Na$_{6}$BeO$_{4}$ (#186) | r2SCAN | heat of formation: -1.66 eV per atom
Bi$_{2}$SeS$_{2}$ (#62) | r2SCAN | calculated smallest valence-to-conduction band separation at the same k-point: 1.55 eV
GaGe$_{8}$As (#160) | r2SCAN | D$_{calc}$: 5.27 g/cm^3 | energy above the lowest-energy combination of other phases: 17 meV per atom | atomization energy per atom: 3.75 eV per atom
ordered Hf$_{0.5}$Ti$_{0.5}$C(10$\bar{1}$4) slab (#166) | r2SCAN | electron work function: 4.35 eV
Cu$_{6}$Cr$_{3}$RhMo$_{4}$O$_{24}$ (#148) | r2SCAN, with HSE06's ε∞ | static relative permittivity: 30.2
ordered KIn$_{0.5}$Ga$_{0.5}$Sn$_{2}$ (#4) | r2SCAN+rVV10 | heat of formation: -0.27 eV per atom
silicon diiodide (SiI$_{2}$) (#166) | r2SCAN | electronic part of the relative permittivity at the r²SCAN level: 7.70
M'-dysprosium tantalate | r2SCAN | largest eigenvalue of κ$_{lat}$ (r2SCAN, phonon BTE, T = 300 K): 8.89 W/m·K
Cs$_{2}$ThNi$_{6}$P$_{6}$ (#139) | r2SCAN | shear modulus: 36 GPa | elastic modulus: 90 GPa
defect chalcopyrite CdAl2S4 (I-4) | r2SCAN, Reuss's bound at 300 K | r2SCAN-calculated K$_{Reuss}$ at 300 K: 42.8 GPa; vs lab value: bulk modulus = 44.6 GPa (powder, high-pressure X-ray diffraction)
Cs$_{2}$SrVF$_{6}$ (#225) | a learned potential, quasi-harmonic to first order, on a structure that the potential relaxed and DFT didn't | α$_{c}$ (300 K, MLIP): 15.0 ×10⁻⁶ K⁻¹
AgAuS$_{2}$ (#12) | optB86b-vdW | cell volume per atom: 20.3 Å³ per atom
MgNiO$_{2}$ (#166), temperature: 300 | r2SCAN+U (remark: without scattering by spins) | lattice thermal conductivity along the most conductive direction at 300 K (BTE, r2SCAN+U): 27.39 W/m·K | average κ$_{L}$ at 300 K without isotope scattering (r2SCAN+U, phonon BTE): 27.40 W/m·K | lattice thermal conductivity along the a axis at 300 K from the Boltzmann transport equation with r2SCAN+U: 27.39 W/m·K | b-axis lattice thermal conductivity κ$_{l}$ at T = 300 K from Boltzmann transport theory at the r²SCAN+U level: 27.39 W/m·K | r²SCAN+U Boltzmann transport lattice thermal conductivity κ$_{lat}$ along [001] at 300 K: 22.71 W/m·K
Mg2Ir3Ge5 (I-43m) | r2SCAN | shear modulus: 64 GPa | elastic modulus: 169 GPa
tristrontium tungstate (Sr$_{3}$WO$_{6}$) (#14) | r2SCAN | D$_{calc}$: 6.11 g/cm^3 | energy above the lowest-energy combination of other phases: 6 meV per atom | atomization energy per atom: 6.03 eV per atom
Lu2Sc2Hf3O12 (P-1) | r2SCAN | shear modulus: 83 GPa | elastic modulus: 217 GPa